C6H6NBr (P21/m): theory against experiment

Volume: calculated: PET-OMAD-S+D3(BJ) (machine-learned potential) 10.53 Å³/atom; r²SCAN+D3(BJ) 10.97 Å³/atom; rVV10 10.89 Å³/atom; HSE06+D3(BJ) 11.16 Å³/atom; PET-OMat-S+D3(BJ) (machine-learned potential) 11.32 Å³/atom; r²SCAN+rVV10 10.84 Å³/atom | experiment: 11.43 Å³/atom (120 K, diffraction)